{"formula": "pyrite-type PtP2", "sg": "Pa-3", "xc": "GGA-PBE", "volume [Å³ per atom]": 15.8, "measured": "volume 15.40 Å³/atom (diffraction)"}
{"formula": "Al6AsP2Sb3", "sg": "Cm", "xc": "SevenNet-l3i5 (machine-learned potential)", "volume [Å³ per atom]": 25.8}
{"formula": "TiCoCu2", "sg": "Pmmm", "xc": "GGA-PBE", "volume [Å³ per atom]": 12.5}
{"formula": "ordered WS₁.₅Se₀.₅", "sg": "Pmn2₁", "xc": "PET-OMat-S+D3(BJ) (machine-learned potential)", "volume [Å³ per atom]": 18.2}
{"formula": "Ga₃As₂Bi", "sg": "I4̄m2", "xc": "MACE-MPA-0 (machine-learned potential)", "volume [Å³ per atom]": 26.6}
{"formula": "Zn3CdS3Se", "sg": "Amm2", "xc": "PBE+D3", "volume [Å³ per atom]": 21.8}
{"formula": "AlIn₅N₂As₃Sb", "sg": "P1", "xc": "PET-MAD-S 1.6 (machine-learned potential)", "volume [Å³ per atom]": 23.3}
{"formula": "C", "sg": "R3̄", "xc": "GGA-PBEsol", "volume [Å³ per atom]": 5.5, "measured": "C (Fd-3m): volume 5.67 Å³/atom (diffraction)"}
{"formula": "umangite (Cu₃Se₂)", "xc": "SevenNet-0 (machine-learned potential)", "volume [Å³ per atom]": 17.7, "measured": "volume 17.54 Å³/atom (diffraction)"}
{"formula": "InGa₂Sb₂As", "sg": "P3m1", "xc": "PET-OMat-S (machine-learned potential)", "volume [Å³ per atom]": 30.1}
{"formula": "ZnSnN2", "sg": "R3m", "xc": "MACE-MPA-0 (machine-learned potential)", "volume [Å³ per atom]": 14.1}
{"formula": "ordered CsPbI₁.₅Cl₀.₅Br", "sg": "Fmmm", "xc": "SevenNet-0 (machine-learned potential)", "volume [Å³ per atom]": 46.9}